Computed values

compound	space group	system	experimental value	functional	remark	volume [Å³/atom]
CuAgSb2N4	I-4	-	-	SOGGA	-	14.0
Fe4Ga5Si3	C2	-	-	MACE-MPA-0 (machine-learned potential)	-	15.3
C4H20B4Cl2N2O6	P-1	at 1 GPa	-	rVV10	-	8.7
RuIn₃	P4₂/mnm	-	-	r²SCAN	-	22.6
Cu₇Sn₃	C2/m	+3% uniaxial strain along [001]	-	PET-OMat-S (machine-learned potential)	-	15.4
IrNiSi	P4/nmm	at 3 GPa	-	r²SCAN	-	12.1
Pb₄Sn₃S₇	Imm2	-4.5% uniaxial strain along [100]	-	HSE06	-	25.2
Ca₄Zr₃O₁₀	I4/mmm	-	-	rigid-ion Morse (force field)	-	14.2
ScFeC₂	Amm2	-	-	HSE03	doubtful	10.8
Ir7Sn	Fm-3m	-	-	PET-MAD-S 1.6 (machine-learned potential)	-	14.7
Na₂TiN₂	P3̄m1	-	-	GAM	-	15.1
MgS	R3m	-	MgS (Fm-3m): volume 17.61 Å³/atom (diffraction)	HSE06	-	22.7
TiNb4Mo	F-43m	-	-	r²SCAN	-	18.2
WGe₂	I4/mmm	-	-	PBEsol	-	14.9
Hf₂Se	P6₃/mmc	-	-	PBEsol	-	20.3
Co₃AgCu₃	I4mm	-	-	PET-OMat-S (machine-learned potential)	-	12.3
V₄TaIr₅	P4/mmm	-	-	MACE-MPA-0 (machine-learned potential)	-	14.3
Sc₂Co₃Fe	P6₃/mmc	-	-	SevenNet-l3i5 (machine-learned potential)	-	13.7
SnGeSi₄N₈	Pm	-0.5% uniaxial strain along [100]	-	PBEsol	-	11.6
LaSnO2Br	Fmm2	-	-	r²SCAN	-	19.9
BaVCoP₂	I4̄m2	-	-	r²SCAN	doubtful	19.4
Mo₂SSe₂Te	P3m1	+1% biaxial strain in the (0001) plane	-	r2SCAN+rVV10	-	21.4
Ba₃SnS₄	P4/mmm	-	-	r²SCAN	-	31.2
Y₆NbS₁₂	R3̄	-	-	PBEsol	-	22.5
chalcopyrite ZnSnAs₂	-	+1.6% uniaxial strain along [110]	unstrained ZnSnAs2 (I-42d): volume 25.04 Å³/atom (diffraction)	HSE06	-	25.7
NbWNi2Rh2	Imm2	-	-	HSEsol	-	13.3
Lu2Cu2SrPbS6	Amm2	+0.75% uniaxial strain along [100]	-	r²SCAN	-	21.1
HfCoGe	Pnma	+1% uniaxial strain along [010]	-	BEEF-vdW	-	15.3
Cd₂HfZrN₄	P2/m	-	-	r²SCAN	-	12.8
C₁₂H₄I₄Se₂S₄	P1̄	at 4 GPa	-	r2SCAN+rVV10	-	15.1
Rb₂CdGeSe₄	C2	-	-	HSE06	-	33.5
LiSmSe₂	R3̄m	-	-	PET-OMat-S (machine-learned potential)	-	24.4